{"compound": "2H-YCuO2", "space_group": "P63/mmc, hexagonal", "system": "(0001) plane strained biaxially by -1%", "method": "r2SCAN", "theoretical direct band gap [eV]": 3.030}
{"compound": "HfZr2TiO8", "space_group": "P-42m", "method": "optB86b-vdW", "theoretical direct band gap [eV]": 3.439}
{"compound": "rhombohedral BaTiO3", "space_group": "R3m", "system": "+2.4% biaxial strain in the (0001) plane", "method": "HSE06", "theoretical direct band gap [eV]": 4.564, "experiment": "unstrained BaTiO3 (tetragonal, P4mm): smallest direct gap = 3.05 eV (single crystal, 298 K, from k^2 extrapolation, optical absorption edge)"}
{"compound": "Pb4Mg2S3Se3", "space_group": "C2/m, monoclinic", "method": "HSE06", "theoretical direct band gap [eV]": 1.139}
{"compound": "AgPbBr3", "space_group": "Pm, monoclinic", "system": "(001) plane strained biaxially by +2.4%", "method": "HSE06", "theoretical direct band gap [eV]": 3.391}
{"compound": "Sn3Si5", "space_group": "I-42m", "method": "HSE06", "theoretical direct band gap [eV]": 1.147, "hole effective mass m_h* harmonically averaged over directions [mₑ]": 0.163, "polycrystalline shear modulus in the Voigt-Reuss-Hill approximation [GPa]": 48.09, "polycrystalline Young's modulus (Hill) [GPa]": 118.1, "elastic stiffness c11 [GPa]": 119.9, "elastic stiffness c12 [GPa]": 47.99}
{"compound": "In2BP3", "space_group": "I-4m2, tetragonal", "system": "+3% uniaxial deformation along [001], cell otherwise fixed", "method": "HSE06", "theoretical direct band gap [eV]": 1.038}
{"compound": "PbSiO4", "space_group": "P-421m, tetragonal", "system": "constrained to the SnSiO4 lattice", "method": "evGW@r2SCAN", "theoretical direct band gap [eV]": 2.707}
{"compound": "Cu2ZnSnSe3S", "space_group": "Cm", "method": "HSE06", "theoretical direct band gap [eV]": 0.804, "experiment": "Cu2ZnSn(S0.25Se0.75)4 (alloy, kesterite, I-4): optical gap = 1.1 eV (film, solar cell absorber, S/(S+Se) ratio by EDS, external quantum efficiency)"}
{"compound": "CdIn2HfO6", "space_group": "R3", "system": "on the lattice of CdIn2GeO6", "method": "DD-r2SCANH", "theoretical direct band gap [eV]": 5.142}
{"compound": "MgTe", "space_group": "R-3m, rhombohedral", "system": "uniaxial strain ε = -1% along [11-20]", "method": "DSH", "theoretical direct band gap [eV]": 3.691, "experiment": "unstrained MgTe (F-43m): band gap = 3.6 eV"}
{"compound": "SnHgSe2", "space_group": "P63mc", "method": "HISS+SOC", "theoretical direct band gap [eV]": 1.302}
{"compound": "YInGa2N4", "space_group": "I-4, tetragonal", "method": "evGW0@r2SCAN", "theoretical direct band gap [eV]": 2.568}
{"compound": "ZnGeN2", "space_group": "R-3m, rhombohedral", "system": "(10-10) plane strained biaxially by -1%", "method": "r2SCAN", "theoretical direct band gap [eV]": 1.554, "experiment": "unstrained ZnGeN2 (Pna21): band gap = 3.4 eV (direct)"}
{"compound": "FrBiBr6", "space_group": "R-3, rhombohedral", "system": "(11-20) plane strained biaxially by +2.25%", "method": "PBE0-1/3+SOC", "theoretical direct band gap [eV]": 2.559}
{"compound": "InAl3P3Sb", "space_group": "Amm2, orthorhombic", "system": "constrained to the GaAl3P3Sb lattice", "method": "r2SCAN+D3(BJ)", "remark": "doubtful: the gap is so narrow that the bands may be crossed or inverted", "theoretical direct band gap [eV]": 0.376}